Computed values

DFT (PBEsol) predicts that fluorite CdF$_2$ (-3% uniaxial strain along [110]) has a lowest Γ-point phonon frequency excluding acoustic modes (imaginary reported as negative) of 201.7 1/cm, a mean electronic dielectric constant ε$_∞$ of 2.865 and a static refractive index n(0) averaged over directions of 1.693. As measured, unstrained CdF2 (fluorite, Fm-3m) has an electronic permittivity of 2.4 (80 K) and a refractive index of 1.576 (single crystal, at 589 nm).

PBEsol+U predicts that Hf2ZrTiO8 in Pmm2 has a calculated band-gap energy of 2.75 eV.

DFT (PBEsol) predicts that monoclinic Ag$_5$CuSn$_2$ in Pm (+1.12% shear strain between [001] and [010]) has a mean NN distance of 2.848 Å, a minimum first-shell coordination distance d$_{min}$ of Sn of 2.821 Å and a distance from Sn to its farthest first-shell neighbor of 3.018 Å.

CHGNet 0.3.0 (machine-learned potential) gives orthorhombic ordered Mg$_{0.25}$Cd$_{0.5}$Zn$_{0.125}$Hg$_{0.125}$Te in Imm2 an atomic volume of 35.0 Å^3/atom.

DFT (PBE) predicts that monoclinic MnFeAs$_2$O$_6$ in Cm (+1% biaxial strain in the (001) plane) has a calculated band-gap energy of 0.00 eV.

DFT (PBEsol) predicts that orthorhombic ordered Ge$_{1.5}$Si$_{1.5}$N$_4$ in Imm2 (+3% biaxial strain in the (001) plane) has an atomic volume of 9.4 Å^3/atom.

DFT (PBEsol) predicts that trigonal KAlGeO$_4$ in P31c (on the lattice of KAlSiO4) (remark: doubtful) has a hole effective mass (harmonic mean over directions) of 2.193 m₀.

HSE06@PBE gives a two-dimensional (2D) nanosheet of Sn$_3$ZnO$_4$ (remark: doubtful) an E$_{vac}$ − E$_{CBM}$ of 2.53 eV.

DFT (PBEsol) predicts that Li2Fe3TeO8 in P63mc (+1.5% biaxial strain in the (0001) plane) has a density of states N(E) averaged over approximately E$_F$ ± 0.4 eV of 0.525 states/eV per atom, a spin polarization near E$_F$ of -36.56 % and a largest atomic spin magnetic moment of 3.690 μB.

DFT (PBEsol) gives KSrCO3F in P-6m2 (+2% biaxial strain in the (0001) plane, other dimensions held) an E(ε) − E(0) of 4.848 meV atom⁻¹ and an average in-plane stress (σ$_{xx}$ + σ$_{yy}$)/2 (tensile > 0) of 2.333 GPa.

DFT-LDA predicts that orthorhombic Ge$_5$Si in Imm2 (-2% uniaxial strain along [100]) has a lowest Γ-point phonon frequency excluding acoustic modes (imaginary reported as negative) of 81.15 1/cm.

PET-MAD-S 1.6 (machine-learned potential) predicts that tetragonal SrCdF$_4$ in P4/nmm has a bulk modulus B$_0$ of 90 GPa.

DFT (PBE) gives 2H-AuAlO$_2$ a crystallographic density D$_x$ of 9.264 g/cm3, a mean NN distance of 1.989 Å, a unit-cell parameter a of 2.932 Å, a c-axis lattice parameter of 12.32 Å and an average Al-site bond length (6 nearest neighbors) of 1.941 Å.

r2SCAN meta-GGA predicts that dyscrasite (Ag$_3$Sb) in Pmm2 (+1.5% biaxial strain in the (001) plane) has a unit-cell parameter a of 3.284 Å, a b lattice parameter of 4.777 Å, a c-axis lattice parameter of 5.071 Å, a crystallographic density D$_x$ of 9.295 g/cm3, a mean NN distance of 2.932 Å and a minimum first-shell coordination distance d$_{min}$ of Sb of 2.968 Å. As measured, Ag3Sb (Pmm2) has a = 2.979, b = 4.813, c = 5.215 Å (diffraction, on the paper's own axes). As measured, unstrained Ag3Sb (dyscrasite, Pmm2) has a density of 9.74 g/cm³.

DFT (PBEsol) gives tetragonal KCu$_4$S$_3$ in P4/mmm an atomic volume of 16.7 Å^3/atom.

DFT (PBEsol) predicts that beta-Ge$_3$N$_4$ (remark: doubtful) has a ΔE relative to Fd-3m of -58.25 meV atom⁻¹.